At the GFN1-xTB (tight binding) level, hexagonal Mo3TiS8 (space group No. 187) (remark: doubtful: it relaxed to a cell whose proportions differ from the given one's by over 8%) shows a theoretical smallest direct gap of 0.484 eV.
According to DFT-PBE, tetragonal ScGaAlN3 (space group No. 107) has a theoretical smallest direct gap of 0.849 eV.
According to PBE0, orthorhombic CsPbSnI5 (space group No. 69) has a theoretical smallest direct gap of 3.272 eV.
According to DFT (LDA), alpha-Al2O3 (at 5 GPa) has a theoretical smallest direct gap of 6.626 eV. In experiments on Al2O3 (R-3c) at ambient pressure, the band gap is 8.8 eV.
At the HSE06@PBE level, Pb4SSe3 (space group P4/mmm) shows a theoretical smallest direct gap of 0.469 eV.
At the DFT-PBE level, trigonal TiSi2C3 (space group No. 156) (-4.5% biaxial strain in the (0001) plane, other dimensions held) shows a theoretical smallest direct gap of 1.010 eV.
According to PBE0@PBE, ZnPbSn2O6 (space group Cm) has a theoretical smallest direct gap of 4.063 eV.
At the WC level, rhombohedral BaPbOS (space group No. 160) shows a theoretical smallest direct gap of 1.846 eV.